{"compound": "MoFe2ScN", "space_group": "P4/mmm", "system": "on the lattice of MoFe2GaN", "method": "r²SCAN+rVV10", "computed band gap [eV]": 0.0}
{"compound": "MoAuZn", "space_group": "P4mm", "method": "HSE06", "computed band gap [eV]": 0.0}
{"compound": "Ga5As4Sb", "space_group": "I-4m2", "method": "r²SCAN0", "computed band gap [eV]": 1.9}
{"compound": "Tl3VSe4", "space_group": "I-43m", "method": "r²SCAN+SOC", "computed band gap [eV]": 1.7}
{"compound": "La2TiNbGe2", "space_group": "P-4m2", "system": "(001) plane strained biaxially by +2%", "method": "PBEsol", "computed band gap [eV]": 0.0}
{"compound": "RbLi2Bi", "space_group": "R3m", "system": "lattice fixed to that of RbLi2Sb", "method": "HSE06", "remark": "doubtful", "computed band gap [eV]": 0.4}
{"compound": "KMg2BO3Br2", "space_group": "R32", "method": "HSE06", "computed band gap [eV]": 5.7}
{"compound": "Nb3Ru4Cu", "space_group": "I4/mmm", "method": "MS-B86bl", "computed band gap [eV]": 0.0}
{"compound": "Pb4GeSe3Te2", "space_group": "R3m", "system": "lattice fixed to that of Pb4SnSe3Te2", "method": "TASK", "remark": "doubtful: the cells may differ in a second way, such as a distortion that only some of them made, so their differences needn't come from the stated change", "computed band gap [eV]": 1.2}
{"compound": "NbO-type WN", "system": "(001) plane strained biaxially by +1%", "method": "PBEsol", "computed band gap [eV]": 0.0}
{"compound": "HP-Bi2O3", "lab value": "Bi2O3 (phase not stated): band gap = 2.8 eV (300 K, direct)", "method": "r²SCAN0+SOC", "computed band gap [eV]": 3.7}
{"compound": "Rb3KI4", "space_group": "Cmmm", "system": "(001) plane strained biaxially by -3%", "method": "HSE06", "computed band gap [eV]": 4.9}
{"compound": "CsZn2BO3Cl2", "space_group": "R32", "system": "-0.5% biaxial strain in the (0001) plane", "method": "HSE06", "computed band gap [eV]": 5.6}
{"compound": "Ga3AlBP5", "space_group": "Imm2", "system": "lattice fixed to that of Ga3AlBAs5", "method": "HSE06", "computed band gap [eV]": 1.6}
{"compound": "CaMn2Sb2", "space_group": "P21/m", "system": "lattice fixed to that of CaMn2Bi2", "method": "PBEsol", "computed band gap [eV]": 0.0}
{"compound": "Sn4PbS2Se3", "space_group": "Imm2", "system": "3 GPa", "method": "vdW-DF-cx", "computed band gap [eV]": 0.0}
{"compound": "ScZrRuFe", "space_group": "F-43m", "system": "(001) plane strained biaxially by -0.75%", "method": "PBEsol", "computed band gap [eV]": 0.0}
{"compound": "AgAl6", "space_group": "C2/m", "system": "on the lattice of CuAl6", "method": "HSE06", "computed band gap [eV]": 0.0}
{"compound": "LaSi2NbO8", "space_group": "I-4", "method": "r²SCAN+rVV10", "computed band gap [eV]": 2.8}
{"compound": "B19 MoPt", "system": "-0.5% uniaxial deformation along [001]", "method": "r2SCAN", "computed band gap [eV]": 0.0}
{"compound": "Hf3S3Se2Te", "space_group": "P3m1", "method": "HSE06", "computed band gap [eV]": 0.0}
{"compound": "MgCd2ZnSe4", "space_group": "R3m", "method": "M06-2X", "computed band gap [eV]": 4.4}
{"compound": "cubic perovskite KTaO3", "system": "-2.4% uniaxial deformation along [001]", "lab value": "unstrained KTaO3 (Pm-3m): band gap = 3.5 eV (powder, diffuse reflectance)", "method": "LAK", "computed band gap [eV]": 2.8}
{"compound": "Ca2MgSe3", "space_group": "P-3m1", "system": "lattice fixed to that of Ca2MgS3", "method": "SCAN", "computed band gap [eV]": 2.3}
{"compound": "TeSe2", "space_group": "R-3m", "method": "revM06", "remark": "doubtful", "computed band gap [eV]": 1.4}
{"compound": "GaPOS3", "space_group": "P1", "system": "[001] axis strained by +2.4%, remaining dimensions unchanged", "method": "HSE06", "computed band gap [eV]": 4.2}
{"compound": "Sc2Ge", "space_group": "P4/nmm", "system": "lattice fixed to that of Ti2Ge", "method": "HSE12s", "computed band gap [eV]": 0.0}
{"compound": "Pb3SSe2", "space_group": "I4/mmm", "method": "DD-r²SCANH+SOC", "computed band gap [eV]": 0.2}
{"compound": "AuAsO4", "space_group": "I-4", "method": "HSE06", "computed band gap [eV]": 3.7}
{"compound": "chalcopyrite CuBSe2", "method": "LAK", "computed band gap [eV]": 1.9}
{"compound": "In2Ga2AlAs5", "space_group": "I-4m2", "method": "HSE06", "computed band gap [eV]": 1.1}
{"compound": "β-KrF2", "space_group": "P42/mnm", "method": "DD-r²SCANH", "computed band gap [eV]": 7.4}